Calculated properties

half-Heusler LuNiSb (F-43m) by GGA-PBEsol (remark: doubtful: the gap is so narrow that the bands may be inverted) -> hole effective mass mh* harmonically averaged over directions 0.240 m₀; vs measured: hole mass 1.2 m_e (300 K, density-of-states mass)
HfSeTe (P3m1) by r2SCAN+rVV10 -> density of electronic states g(E) within roughly 0.4 eV on either side of the Fermi level 0.143 states/eV per atom
Zn₄Hg₂S₅Se (Cm), neutral Hg monovacancy (V(Hg)) (next to 3 S and 1 Se), vs. pure elements, 36 atoms/cell by GGA-PBEsol -> energy of formation 2.06 eV
MoSe₂, P incorporated on the Se sublattice (P(Se)) in a sheet, dopant: P, 7.14% by GGA-PBEsol -> E_vac − E_CBM 5.22 eV
ZnMgO₂ (P3m1), F incorporated on the O sublattice (F(O)) (next to 1 Mg and 3 Zn), dopant: F, 8.33% by GGA-PBE -> a-axis length 3.322 Å, c-axis lattice parameter 5.271 Å, average distance from the impurity site to the 4 nearest atoms 2.209 Å, atomic volume change ΔΩ/Ω0 2.852 %
Ag₃PS₃ (R3c) by GGA-PBEsol -> mass density 5.343 g/cc, mean NN distance 2.264 Å, a-axis length 10.38 Å, c-axis lattice parameter 9.010 Å, average distance from P to its 3 nearest neighbors 2.155 Å
AlInPO5 (P1) by SevenNet-l3i5+D3(BJ) (machine-learned potential) -> cell volume per atom 11.8 Å3/atom
zinc-blende SiGe (F-43m), (110) surface, 21.5 Å film, hydrogen-capped by GGA-PBE (remark: doubtful: it includes the strain energy of another functional's geometry) -> surface formation energy with respect to the bulk and H₂ molecules 0.280 J m-2
alpha-SnSe (Pnma), two-dimensional crystal, 1L nanosheet by rVV10 -> E_vac − E_CBM 3.55 eV; vs measured: SnSe (orthorhombic (GeS-type, Pnma)): electron affinity 4.03 eV ((100) face, photoemission plus optical absorption)
2H-AlP(112̄0) surface, thickness t = 5.8 Å by LDA -> E_vac − E_CBM 4.71 eV
TiSiC₂ (P3m1), Sc incorporated on the Ti sublattice (Sc(Ti)) (site 2 of 3), on 1 of 9 sublattice sites by GGA-PBE -> a-axis length 3.212 Å, c-axis lattice parameter 16.07 Å, average distance from the impurity site to the 4 nearest atoms 2.182 Å, atomic volume change ΔΩ/Ω0 1.086 %
Si(001) surface, 9.5 Å film with H-terminated surfaces by LDA -> calculated electronic band gap 1.17 eV; vs measured: bulk Si (diamond, Fd-3m): band gap 1.14 eV
3R-MoS₂ (R3m), two-dimensional crystal, 4-layer by GGA-PBE -> calculated minimum direct band gap 1.543 eV
LiAgCl₂(101̄0) surface (R3̄m), thickness t = 4.3 Å by MACE-MPA-0 (machine-learned potential) -> surface energy σ 0.19 J m-2
ZrHf₃Se₈ (P2/m), P incorporated on the Se sublattice (P(Se)) (site 2 of 4), on 1 of 16 sublattice sites by r2SCAN+D3(BJ) -> energy of substitution 2.20 eV
PtZn2 (Fm-3m) by r²SCAN -> density of electronic states g(E) within roughly 0.4 eV on either side of the Fermi level 0.299 states/eV per atom
Cu3Au-type Ir₃Hf, Mn incorporated on the Hf sublattice (Mn(Hf)), on 1 of 8 sublattice sites by r²SCAN -> energy of substitution 3.86 eV
GaSe (P6̄m2), two-dimensional crystal, 1L nanosheet by PBE+D3(BJ) -> ionization energy 5.83 eV; vs measured: GaSe (P-6m2): ionisation energy 5.4 eV (ultraviolet photoemission in ultrahigh vacuum)
Ni₄SiGe₃ (P2₁/m) by GGA-PBEsol -> mass density 7.809 g/cc, mean NN distance 2.307 Å, c-axis lattice parameter 11.37 Å, β angle of the conventional unit cell 90.04 °, average distance from Ni to its 10 nearest neighbors 2.524 Å
SnGeSb₄Se₈ (Cm) by PBE+D3(BJ) -> ΔEf -0.29 eV/atom
SiCO₄(010) surface (Cc), thickness t = 3.9 Å by GGA-PBE -> ionization energy 8.17 eV
GeSb₂Te₄ (R3m) by r2SCAN+rVV10 -> cell volume per atom 31.3 Å3/atom
rock salt YSb, Sn incorporated on the Sb sublattice (Sn(Sb)), dopant: Sn, 25% by GGA-PBE -> density of electronic states g(E) within roughly 0.4 eV on either side of the Fermi level 0.353 states/eV per atom
GaInSb₂ (P1), Zn incorporated on the In sublattice (Zn(In)) (site 1 of 3), on 1 of 6 sublattice sites by GGA-PBEsol -> energy of substitution 0.27 eV
ZrHfSe₃Te (Pm), In incorporated on the Zr sublattice (In(Zr)), on 1 of 4 sublattice sites by optB88-vdW (remark: doubtful: it includes the strain energy of another functional's geometry) -> energy of substitution 3.35 eV
BN (P6̄m2), Si incorporated on the N sublattice (Si(N)) (site 2 of 2), on 1 of 18 sublattice sites by LDA -> calculated largest gap near EF 2.267 eV, calculated HOMO-LUMO energy gap ΔEHL 0.436 eV; vs measured: undoped BN (P-6m2): optical gap 6.04 eV (deep-UV cryogenic micro-photoluminescence of the exciton)
NiSi(001) surface (Pmmn), thickness t = 4.7 Å by GGA-PBEsol -> surface energy σ 1.93 J m-2
LaAlTa2O8 (Cm) by vdW-DF-C09 (remark: doubtful) -> hole effective mass mh* harmonically averaged over directions 4.572 m₀
NbGe₃ (Pm3̄n) by r²SCAN -> a-axis length 5.137 Å
RuHf, (110)-oriented slab, ≈9 Å thick, Hf → Ti substitution at the outermost Hf sites by GGA-PBEsol -> density of electronic states g(E) within roughly 0.2 eV on either side of the Fermi level 0.755 states/eV per atom
rhombohedral Bi2Se3 (R-3m), sheet, 2 layers by HSE06@PBE -> calculated electronic band gap 0.84 eV; vs measured: Bi2Se3 (tetradymite-type layered, R-3m): optical gap 0.52 eV (few layers, film, 6 layers, optical absorption)
α-GeSe (Pnma), two-dimensional crystal, 4-layer by LDA -> ionization energy 4.78 eV; vs measured: GeSe (orthorhombic layered, Pnma): ionisation energy 5.48 eV (XPS)